Computed values

[PBEsol] millerite (nickel(II) sulfide) (space group R3m): volume = 13.2 Å³ per atom; vs lab value: volume = 14.02 Å³/atom (diffraction)
[MACE-MPA-0 (machine-learned potential)] HfZrTiSiO8 (space group I-4m2): volume = 11.9 Å³ per atom
[LDA] Ga3Al2P3As2 (space group R3m): volume = 20.7 Å³ per atom
[CHGNet 0.3.0 (machine-learned potential)] B1 rubidium chloride: volume = 37.4 Å³ per atom; vs lab value: volume = 35.63 Å³/atom (diffraction)
[r2SCAN] ZnCdTeSe (space group Pmm2): volume = 28.6 Å³ per atom
[PBE] Ba4ZrSnHf2O12 (space group I4/mmm): volume = 14.9 Å³ per atom
[SevenNet-0 (machine-learned potential)] spinel tricobalt tetrasulfide: volume = 14.4 Å³ per atom; vs lab value: volume = 14.91 Å³/atom (diffraction)
[CHGNet 0.3.0 (machine-learned potential)] Ti4O5 (space group I4/m): volume = 10.3 Å³ per atom
[LDA] SnGeO4 (space group I4_1md): volume = 10.6 Å³ per atom
[PBE+D3(BJ)] AlVSe2Te2 (space group Pm): volume = 22.8 Å³ per atom
[PBE+D3(BJ)] Mo2S2SeTe (space group Pm): volume = 19.7 Å³ per atom
[PBE] NbRu2Al (space group P4/mmm): volume = 14.8 Å³ per atom; vs lab value: NbRu2Al (Fm-3m): volume = 14.43 Å³/atom (diffraction)